Task: estimate the r2SCAN result for AgCuIn2Sn2S8 (No. 44).
Answer: total magnetic moment per atom 0.00 μ_B/atom

Task: estimate the r2SCAN result for a (10-10)-oriented surface of Co3Si (No. 194).
Answer: surface energy 1.77 J/m^2

Q: What does r2SCAN give for wolframite-type MgMoO4 (P2/c)?
A: The density ρ is 4.69 g/cc, the energy above the lowest-energy combination of other phases is 6 meV/atom and the cohesive energy (E_coh) is 5.60 eV atom⁻¹.

Experimentally, ScAlO3 (Pnma) has a volume of 9.30 Å³/atom (diffraction).
Q: What does HSE06 give for scandium aluminate (ScAlO3) (No. 221)?
A: The V/N is 9.3 Å^3/atom.

Q: What does HSE06 give for SrSi7P10 (No. 1)?
A: The calculated band gap is 1.36 eV.

Task: estimate the r2SCAN result for SrV2O5 (Pmmn).
Answer: density ρ 4.21 g/cc, energy above the lowest-energy combination of other phases 5 meV/atom and cohesive energy (E_coh) 6.08 eV atom⁻¹

Task: estimate the r2SCAN result for Zr2Rh6B (Fm-3m).
Answer: V/N 14.3 Å^3/atom

Q: What does diffusion Monte Carlo on cohesion (with LDA's fixed nodes, against r2SCAN) give for Sr3AlO4F (No. 140)?
A: The DMC correction to the cohesive energy is -0.07 eV atom⁻¹.

Task: estimate the AFQMC on cohesion (with the RPA's size correction) result for ZnGa2SiP4 (I-42m).
Answer: atomisation energy per atom calculated with AFQMC 3.718 eV atom⁻¹ and fraction of the cohesive energy due to electron correlation 47 %

Task: estimate the r2SCAN result for Hf4Ni3As8 (No. 115).
Answer: formation enthalpy -0.73 eV atom⁻¹

Q: What does r2SCAN+U give for Li5Cu6(P2O7)4 (P-1)?
A: The density ρ is 3.66 g/cc, the energy above the lowest-energy combination of other phases is 17 meV/atom and the DOS(E_F) is 0.18 per eV per atom.

Q: What does r2SCAN give for strontium nitride (Sr3N2) (No. 164)?
A: The density ρ is 3.85 g/cc, the energy above the lowest-energy combination of other phases is 88 meV/atom, the cohesive energy (E_coh) is 3.59 eV atom⁻¹ and the DOS(E_F) is 0.32 per eV per atom.